bilayer of WSiGeN4 (N-Si-N-W-N-Ge-N from the bottom) on WSi2N4 in AbBcBbA CaAbAaC stacking, stacking written from the bottom layer up, anion sites capitalized, lattice mismatch fully accommodated by strain | rev-vdW-DF2 (remark: not checked against measurements) | energy referenced to the AbBcBbA BcCaCcB stacking configuration 0.04 meV per unit cell | d_int (distance between the layers' facing atomic planes) 2.998 angstrom | potential step ΔV (upper minus lower vacuum) -696.6 mV | interlayer shear mode (SM) frequency for rigid layers 14.7 cm^-1 | interlayer breathing mode frequency in the rigid-layer approximation 26.2 cm^-1
TiSi2 in Cmcm, interstitial V | PBEsol on r²SCAN geometries (remark: not checked against measurements) | heat of solution of V from bulk vanadium 2.86 eV
polar orthorhombic (Pca21) ZrO2 with Eu on 12.5% of the cation sites and compensating vacancies on 3.12% of the O sites, stress-free, one quasi-random Zr28Eu4O62 cell | r²SCAN+rVV10 (remark: not checked against measurements; a more distorted form of the stress-free polar phase is lower) | mean optical dielectric constant 4.88
amorphous InGaZnO4 (cooled at 270 K/ps), Ga atom (neighbours O at 1.79, 1.89 and 1.91 Å; nearest metal Zn at 2.69 Å; 1.82 Å from the defect) with the most spin in its sphere at an O vacancy holding one H (charge 0; as H on metal; the missing O was bonded to 1 In, 1 Ga and 2 Zn; nearest metals Ga at 1.8 Å, Zn at 1.9 Å, Zn at 2.2 Å, In at 2.4 Å and Zn at 3.4 Å) | LAK on r²SCAN geometries (remark: not checked against measurements; a learned potential made the glass; it may ionize in a larger cell; the isotropic part lacks core polarization; this form is never the stable one in HSE06) | isotropic hyperfine parameter for ⁶⁹Ga 1345 MHz | smallest-magnitude principal component of the ⁶⁹Ga HFC tensor 1291 MHz | intermediate-magnitude ⁶⁹Ga A-tensor principal component 1295 MHz | ⁶⁹Ga hyperfine principal value (largest in magnitude) 1449 MHz
LiIr3 in Imm2, orthorhombic | RPBE | cell length a 2.7066 angstrom | b-axis lattice constant 8.8082 angstrom | lattice constant c 4.7284 angstrom [experiment: a = 2.673, b = 8.695, c = 4.67 Å (diffraction, on the paper's own axes)]
monoclinic ZrO2, Zr-site Sb, total magnetic moment 1 μB for q = 0 and 0 μB for q = -1 | DD-r²SCAN (remark: one charge is never the lowest (negative U); such values missed their lab check) | free-to-bound emission linewidth at 0 K (electron capture in charge state 0) 0.58 eV
the gas-phase ligand exchange AlH2(C2H5) + BH3 → AlH3 + BH2CH2CH3 | ωB97X-D3(BJ) | r(Al–C) of the reacting bond in the first reactant 1.95 angstrom | Mayer's bond order for the reacting aluminum-carbon bond in the first-listed reactant 1.03 | first reactant's Hirshfeld charge on aluminum 0.51 e | B–H interatomic distance for the bond undergoing reaction in the second reactant 1.20 angstrom | B-H Mayer BO (reacting bond, reactant 2) 0.98 | Hirshfeld partial charge on the B atom of the second reactant 0.18 e
m-HfO2, pair made of Hf-site La and Hf-site Ta, lowest-energy configuration for each charge state | HSE06 (remark: its two charges lie on unlike sites or axes; not checked against measurements) | donor level (+/0) above Ev 0.60 eV | ∂(ε(+1/0) − E_VBM)/∂P -6 meV/GPa | pressure coefficient of the (+1/0) transition level relative to the conduction band, as depth below the CBM 6 meV/GPa
O vacancy with added 2 F near the interface of La-doped HfO2/SiO2 on Si(001), 0.2 Å on the HfO2 side of interface 2, the first interface of SiO2 with HfO2 | HSE06 (remark: one site in one model; not checked against measurements) | total detachment energy of 2 F to free atoms at unchanged charge state 0 11.61 eV
Ti2AlN in P63/mmc, K on Ti's site | r2SCAN (remark: not checked against measurements) | dissolution energy of K with elemental bulk K and Ti as reference states 6.00 eV
aqueous Ge(SiH3)3-OH + F⁻ reaction (Ge–O cleavage, SiGe cluster model), plus 3 explicit H2O, etchant conc. 1 M, proceeding associatively | ωB97M-V/SMD//B3LYP-D4 (remark: this method missed its lab check) | Eel(reactant complex) − Eel(separated reactants) -41.8 kJ mol⁻¹ | electronic energy of the first intermediate (adduct) relative to the separated reactants -27.3 kJ mol⁻¹ | electronic energy of TS2 (H transfer) relative to the separated reactants 13.5 kJ mol⁻¹ | electronic energy of the second reaction intermediate (adduct) measured from the reactants at infinite separation 13.1 kJ mol⁻¹ | E_elec of the Ge–O cleavage/H-transfer transition state TS3 relative to the sum of the isolated reactant energies 18.8 kJ mol⁻¹ | electronic energy of the post-reaction complex with respect to the separated reactants 14.0 kJ mol⁻¹
zinc-blende GaP, pair made of Ga-site Mg and the P vacancy, charge -1, spin 1/2, about Cs symmetry, nucleus: P with 4 Ga at 2.35 to 2.38 Å, 2.38 Å from the atom with the most spin, mean of 2 alike | HSE06 (remark: the isotropic part lacks core polarization) | ³¹P Fermi contact hyperfine constant 135 MHz | b(³¹P) (A∥ = a + 2b) 18.9 MHz
Mo(110) (clean surface), Ge atom (bonded to 4 Mo of the surface) of reacted GeCl4 (split into Ge (on Mo) and 4 × Cl (on Mo)), coverage = 0.89/nm2 | r²SCAN+rVV10 (remark: other products may be lower) | smallest r(Ge–Mo) to a substrate atom 2.49 angstrom | max. Ge-Mo bond length (adsorbate-substrate) 2.84 angstrom | height relative to the topmost heavy atom of the surface before adsorption 1.9 angstrom
cubic Sc2O3 in Ia-3, cubic, P interstitial, in the lowest-energy configuration along its migration path | PBEsol (remark: a rival form or path lies close; not checked against measurements) | charge-state -1 relaxation volume, Fermi level pinned to the valence band edge 16.8 Å^3 | defect relaxation volume in charge state -1 at EF = E_CBM 15.8 Å^3
TiO2 (anatase, 16 f.u.) with Pb on 1 of the Ti sites and 2 H in interstitial positions, relaxed to zero stress, lowest-energy configuration sampled, SG C2, axes as in ideal anatase, a ≤ b | LDA (remark: the same calculation in PBEsol on the r2SCAN+rVV10 structure missed its lab check) | optical relative permittivity parallel to a 6.56 | bb component of the electronic dielectric tensor 6.56 | high-frequency dielectric constant along c 6.14
amorphous In-Ga oxide (In:Ga = 3:1), In atom (with a share of the trapped electrons; neighbours O at 2.19, 2.24, 2.27, 2.58 and 2.64 Å; nearest metal In at 3.08 Å; 1.48 Å from the defect) at an O vacancy (charge 0; the missing O was bonded to 3 In and 1 Ga; nearest metals In at 1.5 Å, In at 2.4 Å, Ga at 2.5 Å, In at 2.6 Å and In at 2.8 Å) | LAK ΔSCF on r²SCAN geometries (remark: not checked against measurements; a learned potential made the glass; it may ionize in a larger cell; includes a lasting rearrangement of the glass) | In 3d core-level binding energy shift relative to the In average in the defect-free film -0.57 eV